tetragonal KTlO<sub>2</sub> (space group I4/mcm) | r2SCAN+rVV10 | mean atomic volume 16.6 A^3/atom
skutterudite IrP<sub>3</sub> | r2SCAN meta-GGA | mean atomic volume 16.3 A^3/atom
monoclinic Cs<sub>3</sub>AlO<sub>3</sub> (space group C2/m) | r2SCAN+rVV10 | mean atomic volume 22.2 A^3/atom
monoclinic Te<sub>2</sub>O<sub>2</sub>F<sub>4</sub> (space group P2<sub>1</sub>/c) | r2SCAN+rVV10 | mean atomic volume 14.7 A^3/atom; vs observed: Te2O2F4 (P21): volume 15.07 Å³/atom (diffraction)
La2Hg2O2Te3 (space group I-4m2) | r2SCAN meta-GGA | mean atomic volume 27.2 A^3/atom
rhombohedral Pb<sub>2</sub>NiMnO<sub>6</sub> (space group R3) | r2SCAN+U | mean atomic volume 11.9 A^3/atom
Mo2GaC MAX phase (space group P63/mmc) | r2SCAN meta-GGA | mean atomic volume 13.2 A^3/atom
trigonal BaGaSiH (space group P-3m1) | r2SCAN meta-GGA | mean atomic volume 20.9 A^3/atom; vs observed: BaGaSiH (P3m1): volume 21.11 Å³/atom (diffraction)
monoclinic KBeSbF<sub>6</sub> (space group P2<sub>1</sub>) | r2SCAN meta-GGA | mean atomic volume 17.5 A^3/atom
tetragonal LiOH (space group P4/nmm) | r2SCAN+D4 | mean atomic volume 8.6 A^3/atom; vs observed: volume 9.08 Å³/atom (diffraction)
triclinic AgTcF<sub>7</sub> (space group P-1) | r2SCAN+rVV10 | mean atomic volume 14.1 A^3/atom
cubic Ta<sub>4</sub>Re<sub>3</sub>Cu (space group Im-3m) | DFT (PBE) | mean atomic volume 16.2 A^3/atom